Calculated properties

Q: What does CHGNet 0.3.0 (machine-learned potential) give for B2 NiAl?
A: The cell volume per atom is 12.0 Å³/atom.
Measurements on NiAl (Pm-3m) find a volume of 11.96 Å³/atom (diffraction).